Formula, Space group, System, Functional, Remark, Result, measured
NiB, Cmcm, "(001) surface, 7.5 Å film", GGA-PBEsol, doubtful: it includes the strain energy of another functional's geometry, surface formation energy 2.87 J/m^2, -
willemite-II Si3N4, -, "indium incorporated on the silicon sublattice, dopant: In, 16.7%", GGA-PBEsol, -, theoretical widest gap in the density of states around E_F 2.998 eV; theoretical E_gap (HOMO-LUMO) 0.000 eV, undoped Si3N4 (amorphous): band gap = 5.0 eV (approximate value)
rhombohedral GeSi2N4, No. 160, "neutral vacant nitrogen site (site 3 of 4), 28 atoms per supercell", LDA, -, mean radial shift ⟨Δr⟩ of the defect's first neighbours (negative if inward) 0.040 Å; largest host-atom relaxation distance 0.055 Å, -
monoclinic lithium niobium oxide (LiNbO3), No. 15, -, r²SCAN, -, avg. distance from Li to its 4 NNs 2.063 Å, -
brookite TiO2, -, -, SevenNet-l3i5 (machine-learned potential), -, V/N 11.0 A^3/atom, volume = 10.72 Å³/atom (diffraction)
trigonal In3NPSb, No. 156, "(11-20) surface plane, slab thickness = 6.1 Å", GGA-PBEsol, -, average nearest-neighbour interatomic distance 2.382 Å; separation of the film's two opposite outermost atomic planes 5.229 Å; closest atom–atom distance 2.085 Å, -
monoclinic Ga4TeSe3, No. 8, "free-standing 2D crystal, layer number N = 1", PBE+D3(BJ), doubtful, EA 4.00 eV, -
orthorhombic cesium rubidium gold germanide (Cs3Rb3Au2Ge8), No. 25, -, MACE-MPA-0 (machine-learned potential), -, compression modulus 18 GPa, -
orthorhombic hafnium molybdenum arsenide (HfMoAs2), No. 44, "(010) surface plane, slab thickness = 3.5 Å", GGA-PBEsol, -, average nearest-neighbour interatomic distance 2.539 Å; separation of the film's two opposite outermost atomic planes 5.212 Å; closest atom–atom distance 2.495 Å, -
tetragonal lead tin selenide (PbSn4Se5), No. 139, "(100) surface plane, slab thickness = 8.6 Å", HSE, -, EA 3.62 eV, -
trigonal titanium niobium boride (TiNbB4), No. 164, "neutral vacant boron site, 54 atoms per supercell", r²SCAN, -, mean radial shift ⟨Δr⟩ of the defect's first neighbours (negative if inward) 0.018 Å; largest host-atom relaxation distance 0.050 Å, -
tetragonal barium zirconium titanium oxide (Ba2ZrTiO6), No. 99, "arsenic incorporated on the oxygen sublattice (next to 1 Ti), 1 in every 24 substituted", HSE03, -, theoretical widest gap in the density of states around E_F 1.293 eV; theoretical E_gap (HOMO-LUMO) 0.000 eV; total spin moment per cell 1 μ_B; maximum spin magnetic moment on a single atom 0.336 μ_B, "undoped Ba2ZrTiO6 (alloy, Pm-3m): band gap = 3.3 eV (diffuse reflectance)"
rhombohedral Cs2TiCl3Br3, No. 160, "(11-20) surface plane, slab thickness = 14.8 Å", GGA-PBE, -, E_vac − E_VBM 6.46 eV, -
rhombohedral titanium iron oxide (TiFeO3), No. 155, -, GGA-PBE, -, theoretical band gap 0.00 eV, -
tetragonal scandium gold tin germanide (Sc2Au2SnGe), No. 115, -, SCAN, -, effective mass of electrons 0.60 mₑ, -
rhombohedral BeCdSSe, No. 160, "(11-20) surface plane, slab thickness = 7.7 Å", PBE0@PBE, -, EA 3.06 eV, -